First-principles data

tetragonal ScTiV₂P₂ (space group I4mm), lattice parameters set to ScZrV₂P₂ values by AM05 => density of states within about 0.2 eV of the Fermi level 0.438 states/eV per atom
monoclinic MnIr₃ (space group P2/m) by MS1 => net magnetic moment 0.00 μB per atom
Sn7Ge (space group Cm), at 4 GPa by DFT-HSE06 => volume 31.2 Å³ per atom
NiZrF6 (space group R-3) by SevenNet-0 (machine-learned potential) (remark: without LO-TO splitting) => highest zone-center phonon frequency 612 cm⁻¹
orthorhombic TaMo₃ (space group Immm) by EAM (force field) => volume 16.1 Å³ per atom
trigonal ordered InP₀.₇₅As₀.₂₅ (space group P3m1), +2.4% uniaxial deformation along [0001], cell otherwise fixed by DFT-HSE06 => mean distance to the nearest neighbour 2.588 Å, shortest distance from P to its first shell of neighbours 2.580 Å, longest distance from P to its first shell of neighbours 2.602 Å
spinel ZnGa₂O₄ by r²SCAN+D4 => volume 10.2 Å³ per atom
Ag3AsO4 (space group P-43n), +1% biaxial strain in the (001) plane by SCAN => density of states within about 0.4 eV of the Fermi level 0.267 states/eV per atom
orthorhombic GePb₃C₃Sn (space group Pmm2) by r²SCAN+rVV10 => density 8.502 g/cm³, mean distance to the nearest neighbour 2.325 Å, lattice constant a 3.783 Å, lattice constant b 3.919 Å, lattice constant c 11.19 Å, mean distance from the Pb site to its first shell of neighbours 2.324 Å
rhombohedral Bi₂Se₃ (space group R3̄c) by DFT-PBEsol (remark: without LO-TO splitting) => highest zone-center phonon frequency 171 cm⁻¹ [expt.: Bi2Se3 (R-3m): highest zone-centre phonon = 177.7 cm⁻¹ (4 K, Raman scattering)]
tetragonal YIn₃ (space group I4/mmm) by r²SCAN+SOC => density of states within about 0.2 eV of the Fermi level 0.491 states/eV per atom, mean Fermi velocity 7.925 10⁵ m/s
rhombohedral YSc₂AlN₄ (space group R3m) by DFT-r2SCAN => volume 11.4 Å³ per atom
rhombohedral ordered Ga₀.₅Al₀.₅P₀.₅Sb₀.₅ (space group R3m) by LAK => volume 25.4 Å³ per atom
D03 Cu₃Al by DFT-r2SCAN => lattice constant a 5.782 Å, density 7.477 g/cm³, mean distance to the nearest neighbour 2.504 Å, shortest distance from Cu to its first shell of neighbours 2.504 Å, longest distance from Cu to its first shell of neighbours 2.504 Å [expt.: a = 5.84 Å (DO_3)]
monoclinic ordered Si₀.₇₅Ge₀.₂₅N (space group Pm) by DFT-r2SCAN => mean electron effective mass 0.43 electron masses
Ta2Si (space group I4/mcm), -1.5% biaxial strain in the (001) plane by DFT-r2SCAN => strain normal to the (001) plane 1.561 %